DFT results

We ran PET-OMat-S (machine-learned potential) on V2Ni (space group #69) and found that its softest optical mode frequency at q = 0 (negative if unstable) is 130.4 cm^-1.
When SrCuIn2Ge (space group #107) (lattice fixed to that of SrAuIn2Ge) is calculated with r²SCAN, the softest optical mode frequency at q = 0 (negative if unstable) is 71.63 cm^-1.
When Pt2Si (space group I4/mmm) (-2% uniaxial strain along [001]) is calculated with r²SCAN, the softest optical mode frequency at q = 0 (negative if unstable) is 148.6 cm^-1, the phonon-limited basal-plane resistivity at room temperature is 4.911 μΩ cm, the phonon-limited electrical resistivity ρc at room temperature is 3.879 μΩ cm, the e-ph coupling constant is 0.296 and the conduction-electron mean free path at room temperature is 35.75 nm. In experiments on Pt2Si (I4/mmm), the resistivity is 35.2 μΩ cm (film, 295 K, four-point probe).
We ran r²SCAN on gamma-Ge3N4 (space group Fd-3m) (-1.5% uniaxial strain along [111]) and found that its E_strain is 3.891 meV/atom and its uniaxial stress (+ tensile, − compressive) is -8.432 GPa.
When Ba2HfPtO6 (space group Fm-3m) is calculated with MACE-MPA-0 (machine-learned potential), the E_form is -2.58 eV atom⁻¹.
When MgAgAl4 (space group #12) is calculated with PET-OMat-S (machine-learned potential), the volume is 17.6 Å³ per atom.
We ran LDA on CsKIn2O2 (space group Cm) and found that its bulk modulus is 28 GPa.
We ran r²SCAN on KHg2BSe2S2 (space group #31) and found that its modulus of rigidity (Hill average) is 11.44 GPa, its E_Hill is 31.42 GPa, its νH is 0.373, its polycrystalline P-wave velocity is 3.116 km s⁻¹, its isotropic aggregate VS is 1.400 km s⁻¹ and its θD from the mean sound velocity is 163.1 K.